Computed values

Within PBE, a (100) surface slab of RuWO₄ (~10 Å thick ({110} of the parent tetragonal lattice), outermost O replaced by Se) is found to have a work function Φ of 4.61 eV.

Within PBEsol, InAs (P3m1) (with +2% equibiaxial strain applied parallel to (0001)) is found to have a unit-cell parameter a of 4.382 angstrom and a unit cell dimension c of 6.977 angstrom.

The (101) surface of LiCuS (P42/mmc) (12.7 Å film) was studied in PBE+D3, where its E_vac − E_VBM equals 3.48 eV.

A neutral molybdenum-on-niobium antisite defect in MoNbSe₂S₂ (P3m1) (24 atoms per supercell) was studied in PBE (remark: doubtful), where its density of electronic states g(E) within roughly 0.4 eV on either side of the Fermi level equals 0.319 states/eV per atom.

The (112̄0) surface plane of Al₄P₂AsSb (R3m) (8.1 Å thick layer) was studied in revPBE, where its calculated E_gap equals 0.95 eV.

A sheet of BP (P63/mmc) (2 layers) was studied in PBEsol, where its electron affinity equals 4.86 eV.

As measured, bulk Ge2SSe (alloy, Pnma) has a band gap of 1.28 eV (optical absorption). Within HSE06@PBE, a 2D slab of Ge₂SSe (P2₁/m) (layer count 3) is found to have a calculated E_gap of 1.56 eV.

The (112̄0) surface plane of Cd₄As₂S (P3m1) (8.9 Å thick layer) was studied in PBEsol, where its surface energy equals 0.22 J/m^2.

Sn₃S₂Se₄ (Cm) was studied in PET-OMat-S+D3(BJ) (machine-learned potential), where its E_form equals -0.43 eV/atom.

A 2D slab of Sn₃HfSe₈ was studied in HSE06@PBE, where its E_vac − E_VBM equals 6.46 eV.

A 2D slab of CrAsSe₄ (P2/m) (1 ML) was studied in rev-vdW-DF2, where its density of electronic states g(E) within roughly 0.2 eV on either side of the Fermi level equals 0.485 states/eV per atom, its spin polarization ratio near the Fermi energy equals 25.85 % and its maximum local spin moment equals 2.348 μ_B.

Within r2SCAN, a 2D slab of VNb₂Mo₃S₁₂ (remark: doubtful) is found to have a density of electronic states g(E) within roughly 0.4 eV on either side of the Fermi level of 0.419 states/eV per atom.

Within vdW-DF, Ti substituting for Al (site 1 of 2) in B3Al2P5 (Cm) (1 in 6) is found to have a calculated occupied-unoccupied gap of 0.000 eV.

Within r2SCAN, a chlorine atom occupying an oxygen lattice site (next to 1 Mg and 3 Zn) in ZnCdMg₂O₄ (P3m1) (with 25% chlorine) (remark: doubtful) is found to have a total spin moment m_s of the cell of 0.283 μ_B and a maximum local spin moment of 0.062 μ_B.

Within PBE, the (100) surface plane of CdPbTe₂ (Pmn2₁) (9.1 Å thick layer) is found to have an electron affinity of 4.25 eV.

Within r2SCAN, Ga₂PSb (P3m1) is found to have an E_form of -0.27 eV/atom.

The (111) surface plane of L12 PdFe₃ (8.6 Å thick layer) was studied in revPBE (remark: doubtful: it includes the strain energy of another functional's geometry), where its surface energy equals 1.68 J/m^2.

Within PBE, NbTaB₄ (Immm) is found to have a crystallographic density D_x of 9.486 g cm⁻³, an average nearest-neighbour interatomic distance of 2.008 angstrom, a unit-cell parameter a of 3.106 angstrom, a length of lattice vector b of 5.373 angstrom, a unit cell dimension c of 6.652 angstrom and a mean separation ⟨d⟩ between tantalum and its 12 closest neighbors of 2.445 angstrom.

Measurements on TaYO4 (P2/c) find a volume of 12.21 Å³/atom (diffraction). M'-TaYO₄ was studied in PBEsol, where its volume equals 12.1 Å^3/atom.

NiFeO₂ (P4/mmm) was studied in LDA (remark: doubtful), where its density of electronic states g(E) within roughly 0.4 eV on either side of the Fermi level equals 1.160 states/eV per atom and its spin polarization ratio near the Fermi energy equals -51.78 %.

The (010) surface plane of Ta₂O₅ (Pmmn) (19.7 Å thick layer) was studied in HSE06@PBE, where its E_vac − E_VBM equals 6.85 eV.

CsAg2Cl2I (P21/m) was studied in PBE, where its electron band mass equals 0.42 m0.

A neutral indium vacancy in In₂ScY₃N₆ (Pmmm) (relative to the pure elements, supercell of 24 atoms) was studied in r2SCAN, where its E_f equals 4.19 eV.

A selenium atom occupying a bismuth lattice site in Al₂SbBi (P4̄m2) (with 12.5% selenium) was studied in LDA, where its calculated largest energy gap near the Fermi level equals 0.372 eV and its calculated occupied-unoccupied gap equals 0.000 eV.

Within BLYP, the (001) surface plane of GaSc₂N₃ (I4/mmm) (6.6 Å thick layer) is found to have a calculated direct band gap of 1.041 eV.

Within PBE, a neutral selenium vacancy in Sn₃Se₂Te (P3̄m1) (relative to the pure elements, supercell of 24 atoms) (remark: doubtful: it includes the strain energy of another functional's geometry) is found to have an E_f of 1.99 eV.

Within r2SCAN, a neutral Mo-on-W antisite in WMoTe4 (P-6m2) (24-atom cell, from the pure elements) (remark: doubtful: it includes the strain energy of another functional's geometry) is found to have an E_f of -0.68 eV.

The (11-20) surface of AlInO3 (R3c) (10.4 Å film) was studied in PBE, where its electron affinity equals 4.86 eV.

A 2D slab of Re₃Te₂Se₂Br (P1̄) (layer count 2) was studied in PBE, where its electron affinity equals 5.02 eV.

Within PBE, a neutral gallium vacancy (next to 4 As) in AlGa₂As₂Sb (Imm2) (30 atoms per supercell) is found to have an average nearest-neighbor outward relaxation at the defect site of -0.182 angstrom and a displacement d_max of the most displaced host atom of 0.200 angstrom.

Within PBEsol, the (010) surface of CdZn4S4Te (R3m) (8.0 Å film) is found to have an electron affinity of 3.75 eV.

ZrWTe₄ (Pmn2₁) was studied in LDA, where its density of electronic states g(E) within roughly 0.4 eV on either side of the Fermi level equals 0.517 states/eV per atom.